- TaNbO5 (space group Pm), -1% uniaxial strain along [001]: PET-OMat-S (machine-learned potential) strain-induced change in total energy 0.598 meV per atom, uniaxial tensile stress (negative in compression) -1.220 GPa
- 3C-SiC (space group F-43m), -1.5% uniaxial strain along [001]: PET-OMAD-S (machine-learned potential) (remark: without LO-TO splitting) highest Γ-point phonon frequency 790 cm⁻¹; vs experiment: unstrained SiC (3C (zinc blende), F-43m): highest zone-centre phonon 797.5 cm⁻¹ (292 K, FTIR reflectance)
- Co3Ag2Cu (space group P3m1), -0.8% biaxial strain in the (0001) plane: DFT-PBE strain perpendicular to the (0001) plane 0.619 %
- PdCoSi4 (space group R-3m), under an applied pressure of 10 GPa: revTPSS density of states within about 0.2 eV of the Fermi energy 0.175 states/eV per atom
- Ru6Ge2Si (space group P-6), +1% equibiaxial strain in (0001), other strain components zero: DFT-PBEsol density of states within about 0.2 eV of the Fermi energy 0.819 states/eV per atom, strain-induced change in total energy 4.721 meV per atom, average in-plane stress (σxx + σyy)/2 (tensile > 0) 5.392 GPa
- Zr3NbO8 (space group Pmmm): DFT (r2SCAN) cell volume per atom 10.8 A^3/atom
- L21 Ni2MnGa, +0.5% (001) biaxial strain: PET-OMat-S (machine-learned potential) strain-induced change in total energy -0.080 meV per atom, average in-plane stress (σxx + σyy)/2 (tensile > 0) -0.221 GPa
- Mo3ReS8 (space group P-6m2), under an applied pressure of 0.5 GPa: DFT-PBEsol density of states within about 0.4 eV of the Fermi energy 0.252 states/eV per atom
- ScGaO3 (space group R32): DFT-PBE stiffness matrix element C33 271.3 GPa, stiffness matrix element C44 69.04 GPa, Poisson's ratio (Voigt–Reuss–Hill average) 0.315, vL (polycrystal) 7.653 km/s, speed of sound (shear waves, polycrystal) 3.979 km/s, Debye characteristic temperature from elastic data 595.0 K
- PtAsF, sheet, +0.75% uniaxial strain in its plane, at right angles to a shortest lattice vector: PET-OMat-S (machine-learned potential) lowest ω_opt(Γ) (< 0 if imaginary) 155.9 cm⁻¹
- IrCo2PdSi4 (space group Pm): DFT-PBEsol cell volume per atom 12.9 A^3/atom
- TlBiTeSe (space group C2/m): DFT-PBE ρ 7.733 g/cm3, mean NN distance 3.115 Å, a-axis length 15.86 Å, b lattice parameter 4.442 Å, lattice constant c 7.649 Å, conventional unit-cell parameter β 98.85 deg
- SrHfO3 (space group Pnma): DFT-PBEsol lowest ω_opt(Γ) (< 0 if imaginary) 85.63 cm⁻¹, ⟨ε∞⟩ 4.435, isotropically averaged refractive index n(λ → ∞) 2.106
- WMo (space group Cmme), +2% equibiaxial strain in (010), other strain components zero: DFT-PBE lowest ω_opt(Γ) (< 0 if imaginary) 91.31 cm⁻¹
- CdBeSSe (space group P3m1): vdW-DF-cx E_form -0.63 eV atom⁻¹
- NbMoTe4 (space group P-6m2): DFT-PBE (remark: doubtful: it includes the strain energy of another functional's geometry) E_form -0.30 eV atom⁻¹
- PbMnCl2I2, freestanding sheet, ε_biax = +4.8% in plane: PBEsol+U computed electronic band gap 2.73 eV
- MoSnS4 (space group Cmmm), under an applied pressure of 1 GPa: SevenNet-0 (machine-learned potential) cell volume per atom 21.9 A^3/atom
- TiSiO4 (titanium orthosilicate) (space group Cmmm): PBEsol+U incompressibility 257 GPa
- HfZr3O8 (space group Amm2): PET-MAD-S 1.6 (machine-learned potential) cell volume per atom 11.3 A^3/atom
- Mg3PtSe2Te2 (space group Pmmm): MS2 density of states within about 0.2 eV of the Fermi energy 0.314 states/eV per atom
- HfZrO4 (hafnium zirconate) (space group Pc): PBE+U electron effective mass 1.41 m_0
- WGe (space group P-6m2): AM05 lowest ω_opt(Γ) (< 0 if imaginary) 214.4 cm⁻¹
- Mo4Te3S5 (space group Cm): PBE+D3(BJ) cell volume per atom 19.9 A^3/atom
- ZnSn3O4 (space group P4mm): HSE06@PBE computed electronic band gap 1.81 eV
- K4CuCrS4 (space group I222): PW91 (remark: doubtful: it includes the strain energy of another functional's geometry) E_form -0.90 eV atom⁻¹
- 2H-tungsten(IV) selenide: PBE+D3(BJ) (remark: without LO-TO splitting) highest Γ-point phonon frequency 305 cm⁻¹; vs experiment: highest zone-centre phonon 310 cm⁻¹ (resonant Raman scattering)
- AlBN2 (space group P3m1): RPBE lowest ω_opt(Γ) (< 0 if imaginary) 306.8 cm⁻¹
- CoPdNi2 (space group C2/m), +2% [100] uniaxial strain: DFT-PBE a-axis length 8.648 Å, b lattice parameter 2.596 Å, lattice constant c 4.450 Å, ρ 9.580 g/cm3, mean NN distance 2.520 Å, minimum first-shell distance around Co 2.529 Å
- Ge2BiGaTe5 (space group P3m1): revTPSS computed electronic band gap 0.00 eV
- WSSe (space group P-3m1), +0.75% uniaxial strain along [11-20]: optB88-vdW strain-induced change in total energy 0.704 meV per atom, uniaxial tensile stress (negative in compression) 1.463 GPa
- TaW3S8 (space group Pmm2), under an applied pressure of 8 GPa: r²SCAN+D3(BJ) computed electronic band gap 0.00 eV